First-principles data

NaAlP2S6 [Fdd2], Br substituting for S (site 2 of 3), 1 in 24 by DFT (PBEsol) (remark: doubtful) -> theoretical largest energy gap near the Fermi level 1.097 eV
ordered Sn₀.₁₂₅Ge₀.₈₇₅Te [No. 6], neutral tellurium vacancy (VTe) (site 3 of 6), 32-atom cell by LAK -> theoretical largest energy gap near the Fermi level 0.263 eV, theoretical E_LUMO − E_HOMO 0.000 eV
In₂GaP₂As [No. 8], neutral phosphorus antisite on the arsenic site (PAs), 36-atom cell by RS-DDH -> theoretical largest energy gap near the Fermi level 1.102 eV, theoretical E_LUMO − E_HOMO 1.102 eV
SrPbTeO₆ [No. 149] by rev-vdW-DF2 -> theoretical largest energy gap near the Fermi level 1.960 eV, theoretical E_LUMO − E_HOMO 1.960 eV
Cs₃MoO₃F₃ [No. 146], substitutional sulfur impurity at the oxygen site (SO), 1 in 9 by B3LYP -> theoretical largest energy gap near the Fermi level 3.918 eV, theoretical E_LUMO − E_HOMO 3.918 eV
ordered Cd₀.₆₂₅Zn₀.₃₇₅Se₀.₇₅Te₀.₂₅ [No. 160], substitutional indium impurity at the zinc site (InZn) (site 1 of 3), 1 in 9 by HISS (remark: doubtful) -> theoretical largest energy gap near the Fermi level 0.392 eV, total spin moment per cell 0.500 μB, maximum site-projected spin moment 0.135 μB
LaPbO₂Cl [No. 11], substitutional barium impurity at the lanthanum site (BaLa), 1 in 6 by r2SCAN+rVV10 -> theoretical largest energy gap near the Fermi level 3.275 eV, theoretical E_LUMO − E_HOMO 0.296 eV
ordered W₀.₇₅Mo₀.₂₅STe, freestanding sheet by BEEF-vdW -> theoretical largest energy gap near the Fermi level 1.271 eV, theoretical E_LUMO − E_HOMO 1.271 eV
V₂O₅ [No. 43], neutral hydrogen interstitial defect (Hᵢ), 28-atom cell by GW (G0W0 from r2SCAN) -> theoretical largest energy gap near the Fermi level 3.107 eV, theoretical E_LUMO − E_HOMO 1.739 eV; vs experimental value: undoped V2O5 (orthorhombic Pmmn): optical gap 2.11 eV (powder, 300 K, UV-vis diffuse reflectance)
ordered GaTe₀.₁₂₅Se₀.₃₇₅S₀.₅ [No. 1], substitutional phosphorus impurity at the selenium site (PSe) (site 2 of 3), 1 in 6 by r2SCAN+D4+SOC -> theoretical largest energy gap near the Fermi level 1.205 eV, theoretical E_LUMO − E_HOMO 0.000 eV
Ga₂SiS [No. 122], substitutional zinc impurity at the gallium site (ZnGa), 1 in 20 by HSE06 hybrid DFT -> theoretical largest energy gap near the Fermi level 1.218 eV, theoretical E_LUMO − E_HOMO 0.392 eV, total spin moment per cell 1 μB, maximum site-projected spin moment 0.142 μB
MgZn2O3 [Amm2] by LAK -> theoretical largest energy gap near the Fermi level 1.959 eV, theoretical E_LUMO − E_HOMO 1.959 eV; vs experimental value: MgZn2O3 (alloy, P63mc): band gap 3.99 eV (film, optical transmission)
ordered MgSe₀.₅Te₀.₅ [No. 160], substitutional sulfur impurity at the selenium site (SSe), 1 in 16 by GW (G0W0 from r2SCAN) -> theoretical largest energy gap near the Fermi level 3.129 eV, theoretical E_LUMO − E_HOMO 3.129 eV
Pb4Hf2Ti2SeO11 [P1], middle pair by DD-r2SCANH -> theoretical largest energy gap near the Fermi level 3.855 eV, theoretical E_LUMO − E_HOMO 3.855 eV
ordered Mg₀.₂₅Cd₀.₇₅Se [No. 215], substitutional antimony impurity at the selenium site (SbSe), 1 in 16 by HSE06 hybrid DFT -> theoretical largest energy gap near the Fermi level 1.425 eV, theoretical E_LUMO − E_HOMO 0.000 eV
Ba2SrB2O6 [R-3m], Pb substituting for Sr, 1 in 4 by PBEsol0 -> theoretical largest energy gap near the Fermi level 5.439 eV, theoretical E_LUMO − E_HOMO 5.439 eV
delafossite LaCuO₂ [No. 166], substitutional bismuth impurity at the copper site (BiCu), 1 in 8 by HSE06 hybrid DFT -> theoretical largest energy gap near the Fermi level 1.128 eV, theoretical E_LUMO − E_HOMO 0.927 eV, total spin moment per cell 2 μB
K₂Mn₃S₄ [No. 13], neutral manganese vacancy (VMn) (site 2 of 2), 36-atom cell by HSE06 hybrid DFT (remark: not the ground state) -> theoretical largest energy gap near the Fermi level 2.157 eV, theoretical E_LUMO − E_HOMO 0.000 eV, total spin moment per cell 53 μB, maximum site-projected spin moment 4.420 μB
BaH5O3Br [P4/nmm], S substituting for Br, 1 in 4 by r2SCAN+D3(BJ) -> theoretical largest energy gap near the Fermi level 3.713 eV
Ga₄Al₃P₇ [No. 119] by HSE06 hybrid DFT -> theoretical largest energy gap near the Fermi level 2.302 eV, theoretical E_LUMO − E_HOMO 2.302 eV
zinc blende AlN by vdW-DF-cx -> theoretical largest energy gap near the Fermi level 3.274 eV, theoretical E_LUMO − E_HOMO 3.274 eV; vs experimental value: band gap 5.4 eV (zincblende, 298 K)
ordered Cd₀.₂₅Zn₀.₇₅S₀.₇₅Se₀.₂₅ [No. 156] by DD-RSH-CAM -> theoretical largest energy gap near the Fermi level 2.252 eV, theoretical E_LUMO − E_HOMO 2.252 eV
Ag2CdGeS4 [Pmn21], V substituting for Ag, 1 in 8 by HISS (remark: doubtful: the moment doesn't fit the electron count, so bands are partly filled on this k-mesh) -> theoretical largest energy gap near the Fermi level 1.255 eV, theoretical E_LUMO − E_HOMO 0.000 eV, total spin moment per cell 3.75 μB, maximum site-projected spin moment 2.707 μB; vs experimental value: undoped Ag2CdGeS4 (Pna21): band gap 2.32 eV (UV/vis/NIR diffuse reflectance)
ordered ZnS₀.₃₇₅Se₀.₂₅Te₀.₃₇₅ [No. 6], substitutional phosphorus impurity at the selenium site (PSe) (site 2 of 2), 1 in 4 by r2SCAN meta-GGA -> theoretical largest energy gap near the Fermi level 1.278 eV, theoretical E_LUMO − E_HOMO 0.000 eV